Simulation summary

rhombohedral Al$_7$F$_{48}$NiSc$_8$(01$\bar{1}$2) (space group R$\bar{3}$) was studied in r2SCAN meta-GGA, where its surface energy γ equals 0.8 J/m².

The (111) surface of MnPt6Cu (space group Fm-3m) was studied in RPBE, where its DFT (RPBE) adsorption energy for H* equals -0.31 eV, its DFT (RPBE) adsorption energy for O* equals 0.89 eV and its difference in energy of adsorption (H minus O) at the GGA-RPBE level equals -1.19 eV.

Within r2SCAN meta-GGA, monoclinic Cu$_3$GaLu$_2$ (space group Cm) (no spin) is found to have a mean atomic volume of 17 Å³ per atom.

Within an optimally tuned hybrid with spin-orbit coupling, orthorhombic GaO$_6$Y$_3$ (space group Cmc2$_1$) is found to have a calculated band gap E$_g$ of 6.3 eV. In the lab, it shows a band gap of 5.49 eV (powder, UV-visible absorption).

Within r2SCAN meta-GGA, tetragonal ReSi (space group P4/nmm) is found to have a net magnetization of 0.0 Bohr magnetons per atom.

Within DFT (PBEsol), C15 Al$_2$Sc (space group Fd$\bar{3}$m) is found to have a G-modulus of 75 GPa and a Young modulus of 177 GPa.

2H-WS2 (space group P63/mmc) was studied in r2SCAN+D4, where its net magnetization equals 0.0 Bohr magnetons per atom.

monoclinic Al$_2$Ge$_2$O$_7$ (space group C2/c) was studied in DFT (PBEsol), where its net magnetization equals 0.0 Bohr magnetons per atom.

Pm15ScSe8O48 (space group P1) was studied in HSE06 hybrid DFT (remark: 4f levels left out), where its calculated energy gap including spin-orbit interaction equals 4.79 eV.

Within r2SCAN meta-GGA, a neutral vacancy on the nitrogen sublattice (VN) in cubic N$_8$NbSc$_7$ (space group Fm$\bar{3}$m) (N-rich) is found to have a defect formation enthalpy ΔH$_f$ of 4.1 eV.

triclinic Au$_7$Ba$_4$F$_{32}$Y (space group P1) (no spin) was studied in r2SCAN meta-GGA, where its theoretical density equals 5.95 g/cm³ and its E$_{coh}$ per atom equals 3.82 eV atom⁻¹.

rhombohedral CoGa$_4$ (space group R$\bar{3}$m) was studied in r2SCAN+rVV10, where its formation energy per atom equals -0.1 eV atom⁻¹.